DFT results

According to HSE06, CdTa2O6 (Pbcn) has a computed lowest direct bandgap of 5.76 eV. At the r2SCAN+rVV10 level, Ag₂MgSiTe₄ (I4̄2m, no. 121) shows a computed lowest direct bandgap of 0.99 eV and a computed fundamental gap including spin–orbit effects of 0.81 eV. According to HSE06, LiBiBr₄ (P2/c, no. 13) has a computed lowest direct bandgap of 3.73 eV. According to PBE0, barium zinc niobate (P3̄m1, no. 164) has a computed lowest direct bandgap of 5.41 eV, a volumetric mass density of 6.54 g/cc and an energy relative to competing phases of -18 meV atom⁻¹. Experimentally, Ba3ZnNb2O9 (P-3m1) has a density of 6.511 g/cm³ (1:2 ordered hexagonal perovskite, theoretical density from lattice parameters). At the HSE06+D3 level, indium oxyhydroxide (Pmn2₁, no. 31) shows a computed lowest direct bandgap of 3.71 eV, a computed fundamental gap including spin–orbit effects of 3.71 eV, a volumetric mass density of 6.26 g/cc and an energy relative to competing phases of -4 meV atom⁻¹. In the lab, InO(OH) (Pmn21) shows an optical gap of 3.7 eV (at an unstated temperature, by diffuse reflectance, on a powder) and a density of 6.25 g/cm³ (X-ray density). According to HSE06, KNd₂NbO₆ (C2/m, no. 12) (remark: 4f levels left out) has a computed lowest direct bandgap of 5.27 eV and a computed fundamental gap including spin–orbit effects of 5.14 eV. At the HSE06 level, Cu3Ga3Te4Se2 (C2) shows a computed lowest direct bandgap of 1.25 eV and a computed fundamental gap including spin–orbit effects of 1.06 eV. At the HSE06 level, YAlN2 (Pna21) shows a computed lowest direct bandgap of 3.61 eV, a volumetric mass density of 4.38 g/cc and an energy relative to competing phases of 181 meV atom⁻¹.